formula; symmetry; system; method; remark; atomic volume [Å3/atom]; observed
AgCo₇; P6̄m2, No. 187; -; SevenNet-l3i5 (machine-learned potential); -; 12.0; -
Ba₂MnP₂O₈; C2/m, No. 12; ε_biax = -0.8% in the (001) plane; CHGNet 0.3.0 (machine-learned potential); -; 17.0; unstrained Ba2MnP2O8 (P21/c): volume 14.89 Å³/atom (diffraction)
CsNa₂Sb; Fm3̄m, No. 225; -; LDA; -; 30.3; -
hexagonal chromium disilicide; -; -1% strain applied along the [0001] axis; PBEsol; -; 11.5; unstrained CrSi2 (P6422): volume 12.02 Å³/atom (diffraction)
ordered Ba₀.₅Ca₀.₅ZrO₃; Amm2, No. 38; -; r2SCAN; -; 14.5; -
BeHgZn2Se4; R3m; +3% uniaxial strain along [0001]; r2SCAN; -; 23.2; -
dimanganese boride; I4/mcm, No. 140; at a pressure of 6 GPa; r2SCAN; -; 8.4; Mn2B (I4/mcm) at ambient pressure: volume 9.29 Å³/atom (diffraction)
HfWMn₄; F4̄3m, No. 216; -; PBEsol; -; 12.8; -
ordered Sn₀.₂₅Si₀.₇₅O₂; C2, No. 5; -; r2SCAN; -; 16.1; -
CrBiTe2; R-3m; at 1.5 GPa; r2SCAN; -; 29.1; -
cristobalite-type germanium oxide; P4₁2₁2, No. 92; -1% strain applied along the [100] axis; HSE06; -; 15.5; unstrained GeO2 (P42/mnm): volume 9.23 Å³/atom (diffraction)
VPdPt; Fmm2, No. 42; -; r2SCAN; -; 14.3; -
Ca₃La₆BC₂Pb₃; C2/m, No. 12; -; MACE-MPA-0 (machine-learned potential); -; 28.0; -
Cu₃SbSe₄; I4̄2m, No. 121; ε_biax = -2.25% in the (110) plane; PET-OMAD-S (machine-learned potential); -; 21.7; unstrained Cu3SbSe4 (I-42m): volume 22.59 Å³/atom (diffraction)
ordered Ba₀.₇₅Ca₀.₂₅S; Pm3̄m, No. 221; -; PBEsol; -; 29.8; -
ordered Ge₁.₅Si₁.₅N₄; R3, No. 146; ε_biax = +0.75% in the (0001) plane; PET-MAD-S 1.6+D3(BJ) (machine-learned potential); -; 10.4; -
In3Ag2Co2Sb3; P3m1; at 8 GPa; OFR2; -; 19.2; -
YBa₂Ag₃O₆; P4/mmm, No. 123; at a pressure of 12 GPa; MACE-MPA-0 (machine-learned potential); -; 15.7; -
CsLiCdSe₂; P2/m, No. 10; -; PBEsol; doubtful: it relaxed to a cell whose proportions differ from the given one's by over 8%; 27.7; -
AgIn₅; Cmmm, No. 65; -; r2SCAN; -; 24.3; -
ordered InP₀.₈As₀.₂; R3̄m, No. 166; -; r2SCAN; -; 21.2; -
rutile WO2; P42/mnm; -; PET-MAD-S 1.6 (machine-learned potential); -; 11.0; WO2 (P21/c): volume 11.09 Å³/atom (diffraction)
Rn; Fm-3m; -; r²SCAN+D4; -; 67.4; -
Ge7Si; P-4m2; -; GFN1-xTB (tight binding); -; 24.1; -
Hg2STe; R3m; -; Stillinger-Weber (force field); -; 29.0; -
YbSb₂O₄I; P4/mmm, No. 123; -; optPBE-vdW; -; 17.7; -
TiFePt2; I4/mmm; -; WC; -; 14.1; -
BaPbTi₂O₆; Amm2, No. 38; -; PBEsol; -; 12.5; -
MnOsSi2; P21; at 3 GPa; PET-OMat-S (machine-learned potential); -; 12.5; -
SeTe; C2/m, No. 12; ε_biax = +2% in the (001) plane; rev-vdW-DF2; -; 30.5; -
ordered Ba₀.₅Sr₀.₅PbS₂; P2/m, No. 10; -; HSE06; -; 28.4; -
ordered Zr₂AgZn₀.₇₅Hg₀.₂₅; Immm, No. 71; -; PBEsol; -; 18.7; -